## SnF4 in I4/mmm, (001) in-plane biaxial strain of +0.8%
SCAN results
hole mass (harmonic mean over directions): 3.151 m_e

## NaCl-type YS
PET-OMat-S (machine-learned potential) results
volume: 21.1 Å³ per atom
experiment: volume 20.65 Å³/atom (diffraction)

## WC-type NbN
PBE results
volume: 10.9 Å³ per atom
experiment: volume 10.44 Å³/atom (diffraction)

## ordered Al2S1.5Se1.5 in P2/m, -0.75% [100] uniaxial strain
PBE+D3(BJ) results
remark: doubtful
hole mass (harmonic mean over directions): 0.576 m_e

## ordered Mg0.75Zn0.25O in Cmmm
WC results
remark: doubtful: it includes the strain energy of another functional's geometry
energy relative to the R-3m structure: -3.02 meV/atom

## Mn2AlC2 in Cmmm
PBE results
formation energy: 0.41 eV per atom

## Ba2Y2Fe4O11 in Cmmm
PBE+U results
formation energy: -2.58 eV per atom

## LuNbO4 in P-4m2, pressurized to 20 GPa
GW (G₀W₀@PBE) results
remark: doubtful: the step to a band edge, which was taken from another method's bands, may not hold here
calculated smallest direct gap: 1.088 eV